DFT-PBEsol run on calcite-type aluminium orthoborate finished: volume = 8 Å³/atom; vs experiment: volume = 7.91 Å³/atom (diffraction)
MACE-MPA-0 (machine-learned potential) run on monoclinic Ni3PdSi4 (space group Pm), -1.2% uniaxial strain along [010] finished: volume = 13 Å³/atom